DFT results

r2SCAN+rVV10 run on KLaO2 in R-3m, no. 166 finished: bulk modulus = 74 GPa
PBE run on Li6CoAl3 in P4/mmm finished: highest magnetic moment on any atom = 0.51 μB, magnetisation μ0M = 0.00 T, modulus of the electron spin polarization P(EF) = 0.0 %, FM stabilisation energy against the most favourable competing order = 0.0 meV per magnetic atom
r2SCAN run on ordered Ti2Cd0.5Zn0.5 in P4/mmm, no. 123, nonmagnetic calculation finished: elastic shear modulus = 46 GPa, elastic modulus = 119 GPa
r2SCAN run on Na3Cu2OsO6 in P-1 finished: density ρ = 6.11 g/cm³, energy relative to competing phases = 22 meV atom⁻¹, cohesive energy of the solid = 4.31 eV/atom
PBE0 run on KBiF6 in Fm-3m, no. 225 finished: volume = 25.2 Å^3/atom; vs lab value: KBiF6 (P-4c2): volume 17.33 Å³/atom (diffraction)
HSEsol run on Rb2AgBr3 in Pnma, no. 62 finished: calculated band-gap energy = 3.89 eV
r2SCAN run on K2FeO3 in Cmcm, no. 63 finished: formation energy from the elements = -1.62 eV/atom
r2SCAN run on Na3CdO(PO4) in Pna2_1, no. 33 finished: net magnetic moment μ = 0.00 Bohr magnetons per atom
r2SCAN run on beta-cristobalite AlPO4 finished: elastic shear modulus = 41 GPa, elastic modulus = 110 GPa; vs lab value: AlPO4 (berlinite, P3121): shear modulus 33 GPa (single crystal, 298 K, isotropic average)
r2SCAN run on EuGe2 in P-3m1 finished: bulk modulus = 53 GPa
r2SCAN+U run on BiMnTaO6 in P312 finished: net magnetic moment μ = 0.00 Bohr magnetons per atom
r2SCAN run on Ba2HfSnO6 in I4/mmm, no. 139 finished: density ρ = 7.74 g/cm³, energy relative to competing phases = -6 meV atom⁻¹, cohesive energy of the solid = 6.15 eV/atom